First-principles data

(10-10)-oriented hexagonal close-packed palladium surface, 4.7 Å film; revPBE; density of states within about 0.2 eV of the Fermi energy: 1.729 states/eV per atom
NbWMo2S8 (space group P3m1), neutral W-on-Mo antisite defect (site 1 of 2), 36-atom cell, from the pure elements; PBE+D3(BJ); formation energy E_f: 0.16 eV
Pb3S2Se (space group P-1), neutral Se-on-Pb antisite defect (next to 5 S and 1 Se), 36-atom cell; hybrid DFT (HSE06); calculated max. energy gap near E_F: 0.410 eV
HfSSe (space group C2/m), 2D sheet, 3 layers; r²SCAN+rVV10; E_vac − E_VBM: 6.09 eV
CuZnAl4 (space group I422); AM05; minimum optical phonon frequency ω_min at the Γ point (imaginary modes negative): 126.2 cm-1
(010)-oriented SnGeSi4 surface (space group Imm2), 8.0 Å film, hydrogen-capped; DFT (PBE); E_vac − E_VBM: 4.48 eV
(010)-oriented Ti3CN2 surface (space group Cmmm), 6.4 Å film; DFT (r2SCAN); nearest-neighbor distance averaged over all atoms: 2.074 Å; film thickness t from the outermost nuclear positions: 4.399 Å; minimum interatomic distance: 2.019 Å
ordered Si0.5Ge0.5 (space group P1), neutral Ge-on-Si antisite defect (site 2 of 6), 36-atom cell; DFT (PBE); average outward displacement of the defect's nearest neighbors: 0.044 Å; maximum change in position of a host atom: 0.045 Å
hexagonal cesium magnesium trichloride, Rb substituting for Cs, 1 in 6; DFT (PBEsol) (remark: doubtful: it includes the strain energy of another functional's geometry); energy of substitution: 0.22 eV
HfTiSi4 (space group Amm2), (010) surface, 3.6 Å film; DFT (PBEsol); workfunction: 4.63 eV
Al2InP2As (space group Cm); DFT (PBE); hole eff. mass (directional harmonic avg.): 0.248 m0; energy of mixing ΔE_mix (reference states: In3P2As and Al3P2As, both in space group Cm): 14.65 meV atom⁻¹
Sc4In3N7 (space group Cm), neutral vacant N site (site 7 of 7), 42-atom cell, from the pure elements; DFT (PBEsol); formation energy E_f: 2.36 eV
SnS (tin(II) sulfide) (space group Pnma), (010)-oriented surface, 6.0 Å film; DFT (PBEsol); E_vac − E_VBM: 4.94 eV; vs lab value: SnS (Pnma): ionisation energy = 4.71 eV (single crystal, 300 K, XPS)
Li4MoCrO8 (space group Amm2); DFT (PBE); calculated max. energy gap near E_F: 2.693 eV; calculated occupied-unoccupied gap: 2.693 eV
monoclinic KO3Cl (space group P21/m), (010) surface, 5.6 Å film; PBE0@PBE; E_vac − E_VBM: 8.37 eV
Zr4C3N (space group R-3m), S substituting for N, 1 in 4; DFT (PBEsol); density of states within about 0.4 eV of the Fermi energy: 0.194 states/eV per atom
(010)-oriented NiTi martensite surface, 9.9 Å film; DFT (PBEsol); workfunction: 4.35 eV
(11-20)-oriented CoAl3 surface (space group R-3m), 7.0 Å film; DFT (r2SCAN); density of states within about 0.2 eV of the Fermi energy: 0.509 states/eV per atom; near-E_F spin polarization: -13.53 %; maximum spin magnetic moment on a single atom: 1.527 μ_B
ordered Ba0.5Sr0.5Hf0.5Ti0.5O3 (space group F-43m); PW91; enthalpy of formation: -3.39 eV per atom
CoAl (cobalt aluminide), (110) slab, about 8 Å thick, with Pt for the outermost Al; DFT (PBEsol); magnetization M: 0.76 Bohr magnetons per atom
BiSbSeTe2 (space group C2/m), 2D sheet, 3 layers; PBE+D3; m_e*: 0.08 m0
(100)-oriented Ti2PtPdSi2 surface (space group Pmn21), 3.8 Å film; DFT (PBE); surface energy σ: 1.99 J m-2
ordered Cd0.5Hg0.5S0.5Te0.5 (space group P3m1); DFT (PBEsol); unit cell dimension a: 4.371 Å; unit-cell edge length c: 7.176 Å; density ρ: 6.610 g/cc; nearest-neighbor distance averaged over all atoms: 2.605 Å; mean bond length at the Te site for 4-fold coordination: 2.774 Å
ZrTaW2Si8 (space group C222); DFT (r2SCAN); enthalpy of formation: -0.31 eV per atom
Bi6TeSe5 (space group P3m1), P substituting for Se (site 4 of 5), 1 in 15; PBE+D3(BJ); unit cell dimension a: 4.207 Å; unit-cell edge length c: 23.02 Å; mean distance between the dopant and its 3 nearest neighbours: 2.740 Å; change in average atomic volume: -1.249 %
Ta2MoCN2 (space group Amm2); SevenNet-l3i5 (machine-learned potential); enthalpy of formation: -0.72 eV per atom
Sn2SSe3 (space group Pm), sheet, 2 layers; DFT (LDA) (remark: doubtful); E_vac − E_VBM: 6.18 eV
Cd3SSe2 (space group P3m1), Br substituting for Se (site 1 of 4), 25% Br; DFT (PBEsol); unit cell dimension a: 4.257 Å; unit-cell edge length c: 21.53 Å; mean distance between the dopant and its 4 nearest neighbours: 2.874 Å; change in average atomic volume: 4.066 %
Ti2Sn2MoSe10 (space group C2), 2D sheet, 1 layer; PET-MAD-S 1.6 (machine-learned potential) (remark: doubtful: it includes the strain energy of another functional's geometry); enthalpy of formation: -0.70 eV per atom
In4Al2PSb5 (space group P3m1), neutral Al vacancy (next to 3 P and 1 Sb), 36-atom cell, from the pure elements; MACE-MPA-0 (machine-learned potential); formation energy E_f: 1.47 eV
(0001)-oriented C40 tantalum digermanide surface, 6.8 Å film; DFT (PBE); nearest-neighbor distance averaged over all atoms: 2.670 Å; film thickness t from the outermost nuclear positions: 4.893 Å; minimum interatomic distance: 2.593 Å
CoFe (space group Pm-3m); MEAM (force field); atomic volume: 11.7 A^3/atom; vs lab value: volume = 11.66 Å³/atom (diffraction)